First-principles data

Q: What does DFT (PBEsol) give for InSc₂N₃ [Immm]?
A: The volume is 12 Å³ per atom.

Q: What does MS2 give for ZnSnP₂ (zinc tin diphosphide) [P4̄m2]?
A: The volume is 22 Å³ per atom.

Task: estimate the DFT-LDA result for LiScAuGa [F-43m].
Answer: volume 15 Å³ per atom

Q: What does HSE06 hybrid DFT give for C40 TaSi2 [P6422]?
A: The volume is 14 Å³ per atom.
In experiments on TaSi2 (P6422), the volume is 14.47 Å³/atom (diffraction).

Task: estimate the r2SCAN meta-GGA result for Na₂Mg₂PBi [P4mm].
Answer: volume 25 Å³ per atom

Q: What does MACE-MPA-0 (machine-learned potential) give for Ga₂InY₃La₃Ge₃ [C2]?
A: The volume is 26 Å³ per atom.

Q: What does DFT (PBEsol) give for CdK₂SiS₄ [C2] (remark: doubtful: it relaxed to a cell whose proportions differ from the given one's by over 8%)?
A: The volume is 26 Å³ per atom.

Task: estimate the HSE06 hybrid DFT result for TaSi3C4 [R3m].
Answer: volume 11 Å³ per atom